| crystal | space group | system | lab value | functional | remark | result |
|---|---|---|---|---|---|---|
| ordered Cs0.5K2.5P | P3m1, #156 | in the unit cell of RbK5P2 | - | PBEsol | - | bulk modulus 17 GPa |
| PbSiC2 | Pmm2, #25 | at 1 GPa | - | LDA | doubtful | mean Fermi velocity 6.825 10⁵ m/s |
| L21 SnNi2Hf | - | - | volume = 15.19 Å³/atom (diffraction) | LDA | - | volume 14.4 Å³ per atom |
| 3R-tantalum disulfide | - | -0.5% uniaxial strain parallel to [1-100] | unstrained TaS2 (Fmm2): volume = 35.06 Å³/atom (diffraction) | r2SCAN+D3(BJ) | - | volume 19.4 Å³ per atom |
| barium monogermanide | P-1, #2 | - | - | r²SCAN | - | elastic Debye temperature 159.4 K |
| SnPb3Te4 | Cmmm, #65 | - | - | PBEsol | doubtful: the gap is so narrow that the bands may be inverted | hole mass (harmonic mean over directions) 0.058 m_e |
| Co2Pd2Ni3 | C2/m | - | - | PBEsol | - | density 10.26 g/cm³; mean distance to the nearest neighbour 2.493 Å; lattice constant a 8.093 Å; lattice constant b 3.564 Å; lattice constant c 5.758 Å; β of the conventional cell 99.10 ° |
| ordered SnS0.4Se0.4Te0.2 | R3m, #160 | ε_biax = +1.6% in the (10-10) plane, all other strains zero | - | r²SCAN | - | energy relative to the unstrained cell 3.317 meV/atom; mean in-plane stress, positive in tension 1.164 GPa |
| NbTaZnBa3O9 | P3m1, #156 | - | - | HSE06 | - | density 7.236 g/cm³; mean distance to the nearest neighbour 2.152 Å; lattice constant a 5.777 Å; lattice constant c 7.107 Å; mean distance from the Ba site to its 12 nearest neighbours 2.894 Å |
| Pb3YTe4 | Cmmm | - | - | PBEsol | - | density 7.756 g/cm³; mean distance to the nearest neighbour 3.130 Å; lattice constant a 9.687 Å; lattice constant b 12.67 Å; lattice constant c 4.258 Å; mean distance from the Pb site to its 6 nearest neighbours 3.247 Å |
| cubic perovskite rubidium calcium hydride | - | biaxially strained by +0.8% in the (001) plane | - | HSE03 | - | calculated smallest direct gap 4.214 eV; energy relative to the unstrained cell 0.335 meV/atom; mean in-plane stress, positive in tension 0.457 GPa |
| BaGeF | R-3m, #166 | - | - | HSE06 | - | calculated band gap 0.00 eV |
| LiZrNiIn | P4/nmm | - | - | PBEsol | - | density of states within about 0.4 eV of the Fermi level 0.574 states/eV per atom; energy relative to the F-43m order 210.9 meV/atom |
| BeMg4Se3Te2 | Imm2 | - | - | SevenNet-l3i5 (machine-learned potential) | without LO-TO splitting | highest zone-center phonon frequency 402 cm⁻¹ |
| Sn2RbCsO3 | R-3m, #166 | +1.2% shear, axes [1-100] and [0001] | - | r2SCANh | - | calculated band gap 1.91 eV |
| Al4BP5 | I-4m2, #119 | in the unit cell of Ga4BP5 | - | AM05 | - | calculated smallest direct gap 0.893 eV |
| ordered Mg0.5Cd0.5S | P4/mmm, #123 | - | - | HSE06 | - | calculated band gap 1.23 eV |
| ZnSr4 | I4/mmm, #139 | - | - | PBEsol | - | volume 41.8 Å³ per atom |
| ordered Hf0.5Zr0.5NbN2 | P3m1, #156 | - | - | HSE06+D3(BJ) | - | density of states within about 0.2 eV of the Fermi level 0.223 states/eV per atom |
| MnMoTe4 | P-3m1, #164 | - | - | MGGAC | - | density of states within about 0.2 eV of the Fermi level 0.428 states/eV per atom; spin polarisation near the Fermi level 56.97 %; largest spin moment on one atom 3.658 μB |
| NbW3Ni4Ge4 | Pm | +0.75% biaxial strain in the (001) plane | - | HSE06 | - | volume 13.6 Å³ per atom |
| ordered MgSn0.5Si0.5N2 | Ama2, #40 | - | - | r²SCAN | - | hole mass (harmonic mean over directions) 1.266 m_e; energy relative to the I-42m order 40.92 meV/atom |
| C3H5NTe2 | P-1, #2 | - | - | rVV10 | without LO-TO splitting | highest zone-center phonon frequency 3089 cm⁻¹ |
| Ga2CuIr2FeTi2 | I-4, #82 | - | - | BLYP | doubtful: it includes the strain energy of another functional's geometry | energy relative to the P-4m2 order with 100% unlike pairs 35.20 meV/atom |